AuPd$_2$CuSn$_2$ (No. 156), +1% axial strain in the [1$\bar{1}$00] direction | HSE | volume 17 Å³/atom
Sn7Ge6Si (R3m) | r²SCAN | density of states within about 0.4 eV of the Fermi level 0.067 states/eV per atom
ZnIn$_2$SnSb$_4$ (No. 42) | HSE | median energy of the optical transitions 3.217 eV
CsCl-type CaTe | r²SCAN | volume 30 Å³/atom [experiment: CaTe (Fm-3m): volume = 31.93 Å³/atom (diffraction)]
ZrTiGe$_2$Se$_2$ (No. 99) | PET-MAD-S 1.6 (machine-learned potential) | elastic constant C44 65.65 GPa | Poisson's ratio (Hill average) 0.236 | longitudinal speed of sound in a polycrystal 5.241 km/s | transverse speed of sound in a polycrystal 3.082 km/s | elastic Debye temperature 386.3 K
WTeO$_6$ (No. 191), +2.4% equibiaxial strain in (11$\bar{2}$0) | r²SCAN (remark: doubtful) | energy relative to the unstrained cell 22.97 meV/atom
Ge$_6$SnSe$_8$ (No. 148), shear strain of +3.6% between the [1$\bar{1}$00] and [0001] directions | r2SCAN+rVV10 | energy relative to the unstrained cell 0.637 meV/atom | shear stress 0.221 GPa
Cs$_2$CdGeO$_4$ (No. 82) | MACE-MPA-0 (machine-learned potential) | shear modulus (Hill average) 14.26 GPa | Young's modulus (Hill average) 38.57 GPa | elastic constant C11 87.93 GPa | elastic constant C12 24.80 GPa | elastic constant C13 37.55 GPa | elastic constant C33 41.76 GPa